Calculated properties

Pd₂MgCa₂ (space group Immm), (001) plane strained biaxially by +1.6% by r2SCAN => computed band gap 0.00 eV
KBrCl₂ (space group R-3m) by LDA => computed band gap 2.01 eV
B₂Al₂NAs₂P (space group P1) by PET-OMat-S (machine-learned potential) => incompressibility 121 GPa
ordered InP₀.₇₅Sb₀.₂₅ (space group Pmm2) by r2SCAN => heat of formation -0.31 eV/atom
CuCl3 (space group C2/m), -1.2% uniaxial strain along [001] by r2SCAN+D4 => maximum site-projected spin moment 0.782 μ_B, strain energy 0.202 meV/atom, uniaxial stress (+ tensile, − compressive) -0.259 GPa
PtRh2Cd (space group Cmmm) by PET-MAD-S 1.6 (machine-learned potential) => Voigt–Reuss–Hill shear modulus 81.26 GPa, aggregate Young's modulus Y (VRH) 214.6 GPa, Poisson's ratio from the Hill-averaged bulk and shear moduli 0.320, longitudinal sound velocity vl (polycrystalline) 4.688 km/s, aggregate shear-wave velocity VS 2.410 km/s, θD from the mean sound velocity 324.2 K
NiTa (space group P4/nmm) by RPA@r2SCAN => heat of formation -0.23 eV/atom
Rb₂Te₅ (space group C2/m) by PBEsol => heat of formation -0.52 eV/atom
Al₂Ga₂BN₅ (space group R3m) by PBEsol => lowest ω_opt(Γ) (< 0 if imaginary) 104.2 cm-1
TiW₂NbC₄ (space group Cmm2) by PET-OMat-S (machine-learned potential) => average volume per atom 10.9 Å^3/atom
PbSrLi₂Sb₂ (space group P-3m1) by r2SCAN+D3(BJ) => strong-absorption onset (α = 10 μm⁻¹) 1.237 eV, reflectivity R(λ = 589 nm) 55.99 %, 589 nm refractive index 4.544, absorption index k at 589 nm 3.250, 193 nm refractive index 0.984, absorption index k at 193 nm 1.991
CaFe2SiP (space group I4mm) by LDA => density of states within about 0.2 eV of the Fermi energy 0.776 states/eV per atom
Mo2PdTe3Se3 (space group R3) by revTPSS => computed band gap 0.00 eV
Ba5Sb4 (space group Cmce) by r2SCAN (remark: doubtful) => average electronic part of the relative permittivity 9.470, isotropically averaged refractive index n(λ → ∞) 3.077
In₂SrI₄ (space group C2/m), at 2 GPa by DD-r2SCANH+SOC => computed band gap 3.07 eV
Cu2InAlO4 (space group P2/m) by PBEsol (remark: without LO-TO splitting) => highest Γ-point phonon frequency 702 cm-1
CoZn₂MnSe₄ (space group P-42m), -0.75% strain applied along the [001] axis by HSE06 => average volume per atom 24.2 Å^3/atom
ordered Hf₁.₇₅Ti₀.₂₅N (space group Imm2) by PBEsol => computed band gap 0.00 eV
Sr2IrCuC (space group P4/mmm) by PBEsol => heat of formation -0.03 eV/atom
ordered SnS₀.₂₅Te₀.₇₅ (space group R-3m) by PBEsol => Voigt–Reuss–Hill shear modulus 30.06 GPa, aggregate Young's modulus Y (VRH) 75.17 GPa, elastic constant C11 89.53 GPa, elastic constant C12 25.40 GPa, elastic constant C13 38.30 GPa, elastic constant C33 68.90 GPa
cadmium silicon diphosphide (space group I-42d) by r2SCAN => volumetric mass density 3.958 g/cm³, nearest-neighbor distance averaged over all atoms 2.332 Å, a 5.695 Å, lattice parameter c 10.47 Å, average distance from Si to its 4 nearest neighbors 2.253 Å; vs experiment: density = 4 g/cm³ (chalcopyrite), a = 5.678 Å
R-diniobium pentoxide by r2SCAN => average volume per atom 14.0 Å^3/atom; vs experiment: volume = 14.64 Å³/atom (diffraction)
zinc-blende aluminium antimonide by PET-OMat-S (machine-learned potential) => average volume per atom 30.2 Å^3/atom; vs experiment: volume = 28.86 Å³/atom (diffraction)
BaAgO2 (space group P4/mmm) by LDA => density of states within about 0.2 eV of the Fermi energy 0.166 states/eV per atom, mean Fermi velocity ⟨vF⟩ 7.908 10⁵ m/s
A15 SnV₃ (space group Pm-3n), -1.5% uniaxial deformation along [110], cell otherwise fixed by r2SCAN => nearest-neighbor distance averaged over all atoms 2.519 Å, minimum first-shell coordination distance d_min of Sn 2.741 Å, distance from tin to the furthest atom in its first coordination sphere 2.751 Å
Hf₂PbSrO₆ (space group Imm2) by r2SCAN+rVV10 => heat of formation -3.26 eV/atom
gallium orthovanadate (space group Cmcm) by WC => harmonic mean of the directional hole effective masses 1.775 m0
Li3TaO4 (space group C2/m) by DSH => computed Eg (direct) 5.600 eV; vs experiment: Li3TaO4 (alloy, Fm-3m): smallest direct gap = 4.95 eV (diffuse reflectance)
Cd2HgS3 (space group P3m1) by Stillinger-Weber (force field) => average volume per atom 24.9 Å^3/atom
lanthanum monoxide (space group Fddd) by PBEsol => a 7.759 Å, lattice parameter b 8.993 Å, lattice parameter c 11.20 Å, volumetric mass density 5.264 g/cm³, nearest-neighbor distance averaged over all atoms 2.363 Å
SnZrTe₄ (space group P3m1) by HSE06+D3(BJ) (remark: without LO-TO splitting) => highest Γ-point phonon frequency 229 cm-1
CaMgSe₂ (space group R3m) by r2SCAN => average volume per atom 30.6 Å^3/atom